compound; space group; system; method; remark; result; experiment
triclinic Mg₃Si₄O₁₀F₂; P-1, #2; -; r2SCAN meta-GGA; -; ΔH_f -3.19 eV/atom; -
orthorhombic LuAlO₃; Pnma, #62; (100) facet, atoms: as cut; band alignment in G0W0 (on r²SCAN's bands); -; "G0W0 ionization potential 9.61 eV; EA (G0W0) 0.75 eV"; -
monoclinic NiAl₁₅Ge₁₆O₄₈; C2, #5; -; r2SCAN meta-GGA; -; magnetization M 0.01 μB per atom; -
orthorhombic Pb₂₇Sn₈ReTe₃₆; Amm2, #38; -; r²SCAN+rVV10; -; ΔH_f -0.38 eV/atom; -
trigonal MoNi₁₅Si₂₄; P3m1, #156; -; r2SCAN meta-GGA; -; ΔH_f -0.33 eV/atom; -
CaLaIr4Ga4; P4/mmm; -; r2SCAN meta-GGA; -; volume per atom 18.5 Å3/atom; -
BaCdO2; Pnma; -; HSE06 with spin-orbit coupling where it matters, at 300 K; -; electron density-of-states effective mass (HSE06) 0.33 m_e; -
MgF2; Pa-3; -; r²SCAN+rVV10; -; K_0 119 GPa; bulk modulus = 123 GPa (PdF2 type)
tetragonal CeRhSi₃; I4mm, #107; -; r2SCAN meta-GGA; -; volume per atom 17.5 Å3/atom; -
orthorhombic W₂₃ReN₄₈; C222, #21; -; r2SCAN meta-GGA; -; ΔH_f -0.28 eV/atom; -
orthorhombic PrNiSi₂; Cmcm, #63; (131) facet, spin polarisation off; r2SCAN meta-GGA; -; vacuum work function 3.70 eV; -
HoBiTe3; R3m; -; HSE06 hybrid DFT; 4f levels left out; computed E_gap 1.43 eV; -
orthorhombic perovskite PrInO₃; -; -; r2SCAN meta-GGA; 4f levels left out; computed smallest direct gap 3.39 eV; -
monoclinic Fe₈Ni; C2/m, #12; -; r2SCAN meta-GGA; -; "maximum local magnetic moment 2.89 μB; μ_0M_s 2.48 T; magnitude of the spin polarisation P at the Fermi energy 24 %; FM stabilisation energy against the most favourable competing order 191 meV per magnetic atom"; -
hexagonal Zr₆CoAs₂; P-62m, #189; (11-21) facet, spin polarisation off; r2SCAN meta-GGA; -; γ_surf 1.73 J m-2; -
ferroelectric LiTaO3; R3c; -; a search for hops corrected in HSE06 (with a learned potential, which alone relaxed some or all structures); -; E_m (H_i, 3D, HSE06) 0.897 eV; -
Ti5V; Amm2; no spin; r2SCAN meta-GGA; -; volume per atom 16.6 Å3/atom; -
Pb3As2; R-3m; -; r²SCAN+rVV10; -; "mass density 8.94 g cm⁻³; formation energy with respect to competing phases -20 meV per atom; atomization energy per atom 3.19 eV/atom; total density of states (TDOS) at E_F 0.17 per eV per atom"; -
cubic K₂Sn₂S₃; I2₁3, #199; -; HSE06 hybrid DFT; -; computed E_gap 1.54 eV; -
Heusler LiAg2Sn; Fm-3m; -; r2SCAN meta-GGA; -; volume per atom 18.1 Å3/atom; volume = 17.90 Å³/atom (293 K, diffraction)
FeCoGe4; P4/nmm; -; r2SCAN meta-GGA; -; "mass density 7.09 g cm⁻³; atomization energy per atom 3.85 eV/atom"; -
rhombohedral CsMo₆Te₇; R-3, #148; (10-11) facet; RPBE; -; "adsorption energy of atomic hydrogen at the GGA-RPBE level 0.35 eV; DFT-RPBE OH adsorption energy 0.321 eV; ΔE_H* − ΔE_OH* from RPBE 0.03 eV"; -
monoclinic ZrTi₅N₆; C2/m, #12; -; r2SCAN meta-GGA; -; "mass density 5.77 g cm⁻³; formation energy with respect to competing phases 39 meV per atom; atomization energy per atom 6.72 eV/atom; total density of states (TDOS) at E_F 0.39 per eV per atom"; -
Th3Pt3Sb4; I-43d; -; r2SCAN meta-GGA; -; magnetization M 0.00 μB per atom; -
triclinic HfGe₁₆Si₁₅S₄₈; P1, #1; -; r²SCAN+D4; -; ΔH_f -0.57 eV/atom; -
monoclinic Mg₅CdS₆; C2/m, #12; substitutional vanadium on the magnesium site; the study of a defect in HSE06 (with r²SCAN's lattice and size correction); -; "depth of the defect donor level from the conduction band edge (HSE06 hybrid functional) 1.89 eV; ionisation energy of the defect's deepest level with respect to the nearer band edge (HSE06) 1.18 eV"; -
triclinic Mg₂Sn₂(SO₄)₅(SeO₄); P1, #1; -; r²SCANh; -; "computed smallest direct gap 4.81 eV; computed electronic band gap E_g with SOC included 4.80 eV; mass density 3.28 g cm⁻³; formation energy with respect to competing phases 7 meV per atom"; -
monoclinic SrAl₄O₇; C2/c, #15; -; r²SCAN+U ΔSCF, scaled to measurement; -; estimated lowest 4f→5d absorption energy of Ce³⁺ 3.98 eV; -
rhombohedral Li₆UPd₁₂; R-3, #148; -; r2SCAN meta-GGA; the magnetic order is undecided; magnetization M 0.00 μB per atom; -
hexagonal Zr₂InN; P6₃/mmc, #194; -; DFT-LDA; -; "mass density 7.76 g cm⁻³; formation energy with respect to competing phases -28 meV per atom; total density of states (TDOS) at E_F 0.39 per eV per atom"; density = 7.53 g/cm³ (hexagonal, X-ray density)
La2Bi4O9; P21/c; -; r2SCAN meta-GGA; -; ΔH_f -2.05 eV/atom; -
triclinic Ga₂AlAsSe₃; P1, #1; neutral missing aluminum atom, aluminum-rich environment; r2SCAN meta-GGA; -; E_f 3.86 eV; -